Computed values

With r²SCAN with independent particles and r²SCAN's gap, we obtain for Eu2W3O12 [C2/c] (on the r2SCAN structure) (remark: at long wavelengths) an index of refraction (n) of 2.29 and an optical anisotropy Δn of 0.143.
In the lab, CeN (Fm-3m) shows a = 5.02 Å (NaCl type). With HSEsol, we obtain for NaCl-type cerium nitride an a-axis length of 5.130 Å.
In experiments on RuTi (Pm-3m), the formation enthalpy is -154 kJ/mol (by calorimetry). With r2SCAN, we obtain for CsCl-type RuTi an enthalpy of formation of -0.84 eV atom⁻¹.
Experiment gives Mo4Y2O15 (P21/c) a volume of 15.79 Å³/atom (293 K, diffraction). Calculations on Mo₄Y₂O₁₅ [P2₁/c, #14] with PBEsol yield a mean atomic volume of 15.8 Å^3/atom.